DFT results

GGA-PBEsol predicts that the (10-10) surface of CrFeTe2 in P-3m1 (10.4 Å film) has a nearest-neighbor distance averaged over all atoms of 2.570 angstrom, a height difference between the highest and lowest nuclei in the film of 9.236 angstrom and a shortest interatomic contact of 2.528 angstrom.
rSCAN predicts that BaSrTi2O6 in #225 (remark: doubtful: it includes the strain energy of another functional's geometry) has an E_mix (ref. SrTiO3 and BaTiO3, both I4/mcm) of 9.085 meV atom⁻¹.
GGA-PBEsol gives CaMgF4 in #123 a static dielectric constant of 10.8.
GGA-PBEsol gives Be on the Al site (site 1 of 4) in Ga2Al4PAs5 in #156 (with 25% beryllium) (remark: doubtful) a M_tot per cell of 0.092 Bohr magnetons and a largest on-site spin moment of 0.021 Bohr magnetons.
rev-vdW-DF2 gives Ta2PdS6 in #12 an a-axis length of 11.86 angstrom, a b lattice parameter of 3.265 angstrom and a c lattice constant of 9.984 angstrom. Experimentally, Ta2PdS6 (C2/m) has a = 11.787, b = 3.272, c = 9.971 Å (diffraction, on the paper's own axes).
mBJ predicts that Pb on the Bi site in BiFe2AlO6 in #146 (1/4 substitution) (remark: doubtful) has a calculated max. energy gap near EF of 1.508 eV.
r²SCAN gives the (11-20) surface of MgCdZn2S4 in P3m1 (3.9 Å film) a calculated electronic band gap of 3.37 eV.
MACE-MPA-0+D3(BJ) (machine-learned potential) predicts that HfZrGeTiO8 in I-4 (remark: doubtful: the cell and its end members may not have kept one structure) has an E_mix (ref. HfZr2TiO8 and HfGe2TiO8, both I-4) of -46.74 meV atom⁻¹.